Within MACE-MPA-0 (machine-learned potential), Au3AlGa2O6 in C2/m is found to have a volume of 12.2 Å³ per atom. SrRh₂Sn₂ in Fmmm, No. 69 was studied in optPBE-vdW, where its volume equals 23.3 Å³ per atom. ordered In₀.₆Al₀.₄P₀.₆As₀.₄ in R3m, No. 160 was studied in PET-MAD-S 1.6 (machine-learned potential), where its volume equals 24.6 Å³ per atom. Cs2SnH6 in P-3m1 was studied in PBEsol, where its volume equals 17.1 Å³ per atom. Within r²SCAN, RbNa₂P in Fm3̄m, No. 225 is found to have a volume of 24.6 Å³ per atom. In experiments on HfGe2 (Cmcm), the volume is 18.03 Å³/atom (diffraction). HfGe₂ in Fddd, No. 70 was studied in PBEsol, where its volume equals 17.2 Å³ per atom. TiNb₃B₄ in Cm, No. 8 was studied in SevenNet-l3i5 (machine-learned potential), where its volume equals 11.3 Å³ per atom. Within r²SCAN+rVV10, Sr₃Ca₃PbS₈ in R3̄m, No. 166 is found to have a volume of 26.3 Å³ per atom.